Simulation summary

PBE+D3 run on rock-salt HfN finished: formation energy from the elements = -1.81 eV/atom; vs experiment: formation enthalpy = -1.914 eV/atom (NaCl type)
hybrid DFT (HSE06) run on scheelite-type BaWO4 [I41/a] finished: calculated band gap = 6.42 eV
r²SCAN+D4 run on NaFeO2 [Pna21] finished: formation energy from the elements = -1.82 eV/atom; vs experiment: formation enthalpy = -698.3 kJ/mol (orthorhombic, 298 K)
AM05 run on linnaeite (Co3S4) finished: lattice parameter along the a axis = 9.140 Å; vs experiment: a = 9.401 Å (linnaeite, spinel type, 298 K, X-ray diffraction)
BEEF-vdW run on Ni2TaAl [Fm-3m] finished: volume = 13.5 Å3/atom
DFT (r2SCAN) run on Tl2O [R-3m] finished: lattice parameter c = 39.441 Å; vs experiment: a = 3.516, c = 37.84 Å (anti-CdI2 polytype, rhombohedral)
DFT (PBEsol) run on Tl2Cu2SnS4 [Ibam] finished: volume = 21.9 Å3/atom; vs experiment: volume = 22.58 Å³/atom (175 K, diffraction)
PBE0 run on PbCl2-type SnCl2 finished: lattice parameter along the a axis = 8.176 Å, unit cell dimension b = 4.272 Å, lattice parameter c = 10.293 Å; vs experiment: a = 7.793, b = 4.43, c = 9.207 Å (diffraction, on the paper's own axes)
r²SCAN+D3 run on β′-CuZn finished: volume = 12.1 Å3/atom; vs experiment: volume = 12.77 Å³/atom (diffraction)
hybrid DFT (HSE06) run on rock-salt MnO [Fm-3m] finished: calculated E_g (direct) = 3.61 eV
PBE+U run on BaNiF4 [Cmc21] finished: volume = 15.4 Å3/atom; vs experiment: volume = 14.59 Å³/atom (296 K, diffraction)
r²SCANh run on FeGe(OH)6 [P1] (remark: in the model cell's axes, which needn't be the real crystal's) finished: c11 = 166 GPa, c12 = 38.7 GPa, c13 = 42.4 GPa, c33 = 181 GPa, c44 = 40.0 GPa, c66 = 43.0 GPa